compound; symmetry; system; experiment; method; atomic volume [Å3/atom]
hexagonal ordered ZnSe0.5S0.5; P63mc, hexagonal; -; -; r²SCAN; 21.1
tetragonal Cs2CdCrCl6; P4/mmm, tetragonal; -; -; r²SCAN+rVV10; 26.8
hexagonal BiPO4; P3121, trigonal; -; volume = 15.08 Å³/atom (diffraction); r²SCAN; 15.3
Cs2MnCl6; Fm-3m; -; -; PBE; 32.3
CsAgCl2; C2/c; -; CsAgCl2 (Cmcm): volume = 29.84 Å³/atom (diffraction); r²SCAN+rVV10; 30.7
tetragonal PbThO3; P4/nmm, tetragonal; -; -; HSE06; 17.6
cubic CaTl3; Pm-3m, cubic; -; volume = 27.54 Å³/atom (diffraction); r²SCAN; 28.0
tetragonal NaGaS2; I-42d, tetragonal; -; -; r²SCAN+rVV10; 22.2
Sr2CoO4; Ama2; -; -; r²SCAN+U; 15.5
monoclinic Ag2CuF4; C2/m, monoclinic; -; -; r²SCAN; 12.9
orthorhombic YFeGa4; Pmma, orthorhombic; -; -; r²SCAN; 17.0
cubic Ni3BSb; Pm-3m, cubic; -; -; r²SCAN; 12.0
monoclinic Pb2PtI6; P21/c, monoclinic; non-spin-polarized; -; r²SCAN+rVV10; 36.0
cubic SrCrO3; Pm-3m, cubic; -; -; r²SCAN+U; 11.2
orthorhombic CeIrGe; Pnma, orthorhombic; -; volume = 19.52 Å³/atom (diffraction); r²SCAN; 19.7
cubic Cm2Ti2O7; Fd-3m, cubic; -; -; r²SCAN; 12.4